Computed values

formula, symmetry, system, experimental value, theory, remark, result
Tl4AgBr3I2, C2/m, -, -, r2SCAN+SOC, -, conduction-band effective mass 0.52 m0
InGa3PAs3, Amm2, -, -, GFN1-xTB (tight binding), without LO-TO splitting, highest optical phonon frequency at Γ 290 1/cm
Ni9CdIn2, No. 164, with the lattice vectors of Pt9CdIn2, -, PBEsol+SOC, -, average DOS within approximately ±0.4 eV of the Fermi level 1.664 states/eV per atom; largest single-site spin moment (m_max) 0.366 μ_B; largest magnitude of the atomic orbital moment μ_L 0.046 μ_B
Be3MgS3Se, No. 156, -, -, BLYP+U, -, conduction-band effective mass 0.54 m0
RbSbTe2, R-3m, -, -, DFT-r2SCAN, doubtful, orientationally averaged effective hole mass (harmonic average) 0.958 m0
Nb2TiMo2, No. 139, -, -, DFT-r2SCAN, -, computed E_gap 0.00 eV
Cd3Hg2SSe4, R3m, -, -, SevenNet-l3i5 (machine-learned potential), -, isotropic shear modulus μ (Hill approximation) 13.62 GPa; Young's modulus E in the Hill approximation 37.15 GPa; single-crystal elastic constant C11 67.44 GPa; single-crystal elastic constant C12 36.55 GPa; single-crystal elastic constant C13 32.60 GPa; single-crystal elastic constant C33 72.15 GPa
CdSbCl, P21/m, -, -, rVV10, -, crystallographic density D_x 5.035 g/cc; mean nearest-neighbor separation 2.721 Å; cell parameter a 4.735 Å; b 4.204 Å; unit-cell parameter c 9.052 Å; conventional-cell β 99.28 degrees
2H-SiC, P63mc, +1.6% uniaxial strain along [1-100], unstrained SiC (P63mc): volume = 10.34 Å³/atom (diffraction), DFT-r2SCAN, -, mean atomic volume 10.5 Å³/atom
In2Al4P3Bi3, No. 156, -, -, r2SCAN+SOC, doubtful: it includes the strain energy of another functional's geometry, formation energy per atom -0.19 eV per atom
Sb2Se2Te, No. 160, "+1% strain along [0001], no Poisson relaxation", -, r2SCAN0, "doubtful: the step to a band edge, which was taken from another method's bands, may not hold here", computed minimum direct energy gap 0.947 eV
Mg2CoPtCu4, I4/mmm, -, -, DFT-r2SCAN, not the ground state, formation energy per atom -0.14 eV per atom
Fe2BC, No. 38, -, -, AM05+SOC, -, total magnetic moment per atom 0.97 μB per atom
TaMo5, Cmmm, +1% biaxial strain in the (001) plane, -, DFT-r2SCAN, without LO-TO splitting, highest optical phonon frequency at Γ 270 1/cm
V6Mo3TiCr2, No. 71, -, -, DFT-HSE06, -, mean atomic volume 13.5 Å³/atom
SrCuYSe3, No. 11, with the lattice vectors of SrCuBiSe3, -, DFT-r2SCAN, -, mean nearest-neighbor separation 2.739 Å; average distance from the Y site to its 6 nearest neighbors 2.895 Å